First-principles data

1. Au1 Mn1 Pt2 [P4/mmm]: r2SCAN volume per atom 15.6 Å3/atom
2. Mg1 N6 Na4 Si2 Sr2 [C2/m]: r2SCAN BTE-calculated LTC along the a axis at 300 K using r2SCAN 4.50 W m-1 K-1, b-axis κ_l at T = 300 K obtained by solving the BTE with the r²SCAN functional 3.67 W m-1 K-1, κ_ph ∥ c (300 K, BTE, r2SCAN) 4.81 W m-1 K-1, phonon mean free path at 50% cumulative lattice thermal conductivity at 300 K (BTE, r2SCAN) 33.1 nm, directionally averaged lattice thermal conductivity κ_l at 300 K for a monoisotopic composition (Peierls–Boltzmann equation, r2SCAN) 4.60 W m-1 K-1, four-phonon contribution to the total scattering rate of heat-carrying phonons at 300 K (BTE, r2SCAN) 11.0 %
3. zincblende cadmium sulphide [F-43m]: r2SCAN (remark: without LO-TO splitting) highest-frequency Γ mode without LO–TO splitting 229 cm-1; vs expt.: CdS (F-43m): highest zone-centre phonon 246 cm⁻¹ (film, 4.1 nm, 100 K, in situ resonant Raman)
4. Sr3Ir2Sn2 [Pbcm]: r²SCAN+rVV10 crystallographic density D_x 7.90 g/cm3, energy relative to competing phases 14 meV atom⁻¹, cohesive energy per atom 4.60 eV atom⁻¹, density of states at the Fermi level 0.37 per eV per atom
5. Co1 Pt1 Sn4(201) [P4/mmm], NM calculation: r2SCAN surface formation energy 0.79 J/m^2
6. N2 Si1 Ti3 [P6_3/mmc], wavelength: 633, thickness: 10: PBEsol CIELAB yellow-blue coordinate b* 9, chroma 9, planar-surface α_s 35 %, light transmittance τ_v of a layer of thickness 10 nm under daylight illumination 24 %, energy width of the hyperbolic regime 0.00 eV, reflectivity difference ΔR between polarisations at λ = 633 nm 1 points
7. Sc4SbTe4 [C2/m]: r²SCAN+rVV10 volume per atom 27.6 Å3/atom
8. SrZn2Al4 [Cmmm]: r²SCAN+rVV10 volume per atom 19.0 Å3/atom
9. Sb2 Sc3 Se1 [Immm]: r²SCAN+rVV10 volume per atom 23.5 Å3/atom
10. ZrSiO4 (zirconium orthosilicate) [I4_1/amd], temperature: 300: Boltzmann equation in PET-MAD, on a structure that the potential relaxed and DFT didn't wave-like tunneling fraction of κ_L at 300 K from the Boltzmann transport equation with a machine learning potential 1.57 %, four-phonon scattering fraction for heat-carrying phonons at 300 K (BTE, MLIP) 4.0 %, phonon mean-free-path at a normalised accumulated thermal conductivity of 0.5 at 300 K (Peierls–Boltzmann equation, ML interatomic potential) 49.2 nm, κ_L along a at 300 K (MLIP, BTE) 20.20 W m-1 K-1, lattice contribution to the thermal conductivity along b at 300 K (Boltzmann transport, ML interatomic potential) 20.20 W m-1 K-1, c-axis lattice thermal conductivity at 300 K from the Boltzmann transport equation with a machine-learned potential 29.64 W m-1 K-1; vs expt.: thermal conductivity 0.0401 W/(cm K) (zircon, single crystal, in the basal plane, 318.7 K, natural crystal with some impurity), thermal conductivity 4.8 W/(m K) (zircon, along c, 298 K)
11. GaP (gallium(III) phosphide): B3LYP volume per atom 21.2 Å3/atom; vs expt.: volume 20.24 Å³/atom (diffraction)
12. Ni34Mn3O40 [I4/mmm]: Boltzmann equation in r²SCAN+U average frequency-normalised phonon broadening at 300 K from r2SCAN+U Boltzmann transport calculations 1.47 %
13. Cu3 La2 Pt1 [Imm2]: r2SCAN rigidity modulus 15 GPa, Young's modulus of elasticity 43 GPa
14. Nb2 S10 Sb1 [P2_12_12]: HSE06 with spin-orbit coupling where it matters, averaged at 300 K direction-averaged hole mass from HSE06 4.00 m_0
15. Ir1 O4 Ta1(101) [I4_1md]: r2SCAN (remark: may be polar) surface formation energy 1.80 J/m^2
16. Ga2 S1 Si1(110) [I-42d]: r2SCAN surface formation energy 0.76 J/m^2